Q: What does HSE06+D3(BJ) give for P(S) in Ag2Bi2O2SSe (P4mm) (1 of 4 replaced)?
A: The calculated widest gap near the Fermi level is 0.725 eV, the calculated gap between filled and empty levels is 0.000 eV and the largest spin moment on one atom is 0.369 μB.

Q: What does HSE give for neutral Se(S) (site 2 of 5) in a sheet of Hf2SnS5Se (supercell size: 27 atoms)?
A: The calculated widest gap near the Fermi level is 1.633 eV and the calculated gap between filled and empty levels is 1.633 eV.

Q: What does RS-DDH give for Sn2SSe3 (P3m1)?
A: The calculated widest gap near the Fermi level is 1.233 eV and the calculated gap between filled and empty levels is 1.233 eV.

Task: estimate the LDA result for Se(S) in a sheet of YZnPS (1 of 8 replaced).
Answer: calculated widest gap near the Fermi level 0.898 eV and calculated gap between filled and empty levels 0.898 eV

Q: What does TPSSh give for Cr substituting for Si in Al2SiO5 (Pnnm) (1 in 4)?
A: The calculated widest gap near the Fermi level is 3.287 eV, the calculated gap between filled and empty levels is 3.287 eV, the net spin moment of the cell is 2 μB and the largest spin moment on one atom is 1.867 μB.
Measurements on undoped Al2SiO5 (andalusite, Pnnm) find a band gap of 9.2 eV (300 K, normal-incidence specular reflectance).

Task: estimate the HSEsol+SOC result for neutral Vac(Se) (site 3 of 3) in Pb8Se5Te3 (R-3m) (supercell size: 48 atoms) (remark: doubtful: the step to a band edge, which was taken from another method's bands, may not hold here).
Answer: calculated widest gap near the Fermi level 0.203 eV and calculated gap between filled and empty levels 0.203 eV

Task: estimate the HSE result for NaHF2 (sodium bifluoride) (Pnnm).
Answer: calculated widest gap near the Fermi level 9.562 eV and calculated gap between filled and empty levels 9.562 eV

Q: What does r2SCAN+rVV10 give for Ag(Ca) in CaFeO2Cl (C2/m) (1 of 6 replaced) (remark: not the ground state)?
A: The calculated widest gap near the Fermi level is 0.381 eV and the calculated gap between filled and empty levels is 0.381 eV.

Q: What does B1WC give for Ga18TeSe11S6 (P31m)?
A: The calculated widest gap near the Fermi level is 1.820 eV and the calculated gap between filled and empty levels is 1.820 eV.

Task: estimate the r2SCANh result for K2LiGaAs2 (Cmce).
Answer: calculated widest gap near the Fermi level 1.714 eV and calculated gap between filled and empty levels 1.714 eV

Task: estimate the HSE result for Cl(O) (1-fold site) in a sheet of CuSO4 (copper sulfate) (1 of 16 replaced) (remark: not the ground state).
Answer: calculated widest gap near the Fermi level 2.058 eV, calculated gap between filled and empty levels 0.164 eV, net spin moment of the cell 3 μB and largest spin moment on one atom 0.729 μB

Task: estimate the r2SCAN+D3(BJ) result for La3Y2LuO9 (P3m1).
Answer: calculated widest gap near the Fermi level 2.206 eV and calculated gap between filled and empty levels 2.206 eV

Q: What does SCAN give for a neutral Ga-on-As antisite in GaAl2AsSb2 (Cm) (36-atom cell)?
A: The calculated widest gap near the Fermi level is 0.541 eV and the calculated gap between filled and empty levels is 0.000 eV.

Task: estimate the GGA-PBEsol result for Ga3AlPAs3 (P3m1).
Answer: calculated widest gap near the Fermi level 0.820 eV and calculated gap between filled and empty levels 0.820 eV

Q: What does r²SCAN give for SiGe (Imm2)?
A: The calculated widest gap near the Fermi level is 0.698 eV and the calculated gap between filled and empty levels is 0.698 eV.
Measurements on Si0.5Ge0.5 (alloy, amorphous) find an optical gap of 1.43 eV (film, hydrogenated a-Si,Ge:H, about 50 at.% Ge, magnetron sputtered, Tauc plot).

Task: estimate the r2SCANh result for SnGe2Si2 (Imm2).
Answer: calculated widest gap near the Fermi level 0.648 eV and calculated gap between filled and empty levels 0.648 eV

Q: What does GGA-PBEsol give for BaMg2MnSe4 (P21/m)?
A: The calculated widest gap near the Fermi level is 0.884 eV and the calculated gap between filled and empty levels is 0.884 eV.

Q: What does DD-r2SCANH give for MgZn5S5Se (Pm)?
A: The calculated widest gap near the Fermi level is 3.757 eV and the calculated gap between filled and empty levels is 3.757 eV.

Task: estimate the HSE result for a two-dimensional crystal of HfZrS2Se2.
Answer: calculated widest gap near the Fermi level 1.577 eV and calculated gap between filled and empty levels 1.577 eV

Q: What does N12 give for Cl(S) (site 1 of 4) in Cd5ZnS4Se2 (P1) (1 of 8 replaced)?
A: The calculated widest gap near the Fermi level is 1.056 eV and the calculated gap between filled and empty levels is 0.000 eV.

Q: What does HSE give for Fe(Li) in ferroelectric lithium niobate (1 of 8 replaced) (remark: doubtful)?
A: The calculated widest gap near the Fermi level is 1.880 eV.
As measured, undoped LiNbO3 (ferroelectric, congruent, R3c) has an optical gap of 3.94 eV (UV-VIS absorption).

Q: What does DD-RSH-CAM give for a neutral As vacancy (next to 4 Al) in InAl3P2As2 (Amm2) (32-atom cell) (remark: doubtful: the run may have ended in a false, metastable or unconverged electronic or spin state)?
A: The calculated widest gap near the Fermi level is 0.593 eV, the calculated gap between filled and empty levels is 0.000 eV, the net spin moment of the cell is 0.500 μB and the largest spin moment on one atom is 0.047 μB.

Q: What does HSE give for a neutral O interstitial in Ac2PH2Br (P-3m1) (24-atom cell)?
A: The calculated widest gap near the Fermi level is 2.232 eV and the calculated gap between filled and empty levels is 2.232 eV.

Q: What does HSEsol give for Bi(Sn) in MgSnP2O8 (C2/m) (1 of 4 replaced)?
A: The calculated widest gap near the Fermi level is 3.054 eV, the calculated gap between filled and empty levels is 1.007 eV, the net spin moment of the cell is 1 μB and the largest spin moment on one atom is 0.161 μB.

Q: What does GGA-PBEsol give for In2AlPAs2 (I-4m2)?
A: The calculated widest gap near the Fermi level is 0.617 eV and the calculated gap between filled and empty levels is 0.617 eV.

Task: estimate the HISS result for cubic BaZrO3 (Pm-3m).
Answer: calculated widest gap near the Fermi level 5.550 eV and calculated gap between filled and empty levels 5.550 eV
When it is measured, the optical gap is 4.76 eV (assuming an indirect gap, at an unstated temperature, from a Tauc plot of transmission, on a single crystal).

Q: What does LDA give for S(Cl) (4-fold site) in KCl3 (potassium trichloride) (P-1) (1 of 24 replaced) (remark: doubtful)?
A: The calculated widest gap near the Fermi level is 0.676 eV.

Q: What does HSE06+D3(BJ) give for Sb(Te) (site 2 of 2) in Mo2SSe2Te (Cm) (1 of 4 replaced)?
A: The calculated widest gap near the Fermi level is 0.755 eV and the calculated gap between filled and empty levels is 0.000 eV.

Q: What does DD-RSH-CAM give for FrNaH2 (P4/nmm)?
A: The calculated widest gap near the Fermi level is 4.749 eV and the calculated gap between filled and empty levels is 4.749 eV.

Q: What does r2SCAN+rVV10 give for a neutral Fe vacancy (site 2 of 2) in LiFeO3 (P1) (30-atom cell) (remark: not the ground state; doubtful: the run may have ended in a false, metastable or unconverged electronic or spin state)?
A: The calculated widest gap near the Fermi level is 0.425 eV and the calculated gap between filled and empty levels is 0.302 eV.

Task: estimate the DSH result for Ge(N) in MgCN2 (magnesium cyanamide) (R-3m) (1 of 32 replaced) (remark: doubtful).
Answer: calculated widest gap near the Fermi level 2.363 eV

Task: estimate the GGA-PBEsol result for neutral S(Pb) (site 3 of 3) in Pb3Zn2S5 (Cm) (supercell size: 30 atoms).
Answer: calculated widest gap near the Fermi level 0.683 eV and calculated gap between filled and empty levels 0.683 eV